compound, space group, system, functional, remark, result, experiment
LiCuP2N4, I-4, (213) surface, r2SCAN, may be polar, surface energy 2.09 J/m², -
Pd3Cu2, R-3m, -, r2SCAN, -, volume 13.7 Å3/atom, -
Na2BiSbO6, R3, -, "the study of doping limits (r²SCAN, against HSE06's band edges)", -, "lowest Fermi level attainable by p-type doping, referenced to the VBM 1.92 eV; E_C − E_F at the n-type doping limit -0.92 eV", -
betaII-trilithium vanadate, -, -, GW (G0W0@r²SCAN), -, calculated bandgap energy 7.00 eV, "optical gap 3.87 eV (single crystal, UV-visible transmission edge)"
3R-tantalum(IV) selenide, R3m, -, r²SCAN+D4, -, theoretical density 8.27 g/cm3; energy relative to the most stable decomposition products -77 meV atom⁻¹, density 8.6 g/cm³ (3R)
Al2WO6, P-31m, -, r2SCAN, -, ΔH_f -2.83 eV/atom, -
K4F3, R-3m, -, r2SCAN, -, theoretical density 2.10 g/cm3; cohesive energy of the solid 3.32 eV/atom; electronic density of states at the Fermi level N(E_F) 0.09 per eV per atom, -
Pt2SiP6 (010), P21/c, -, r2SCAN, -, valence band maximum below the vacuum level 5.37 eV, -
Cs24Sn7As2Te23, P1, -, HSEsol, -, volume 45.4 Å3/atom, -
Mg13TeS12, C2/m, interstitial H, "the study of a defect (r²SCAN, against HSE06's band edges)", -, mid-gap defect formation energy in the most favourable chemical-potential limit 2.16 eV, -
Zn2Ni11O13, Immm, -, HSE06, -, net spin moment 0.00 μB per atom, -
Ba2U2O7, Fd-3m, -, r2SCAN, -, volume 17.3 Å3/atom, -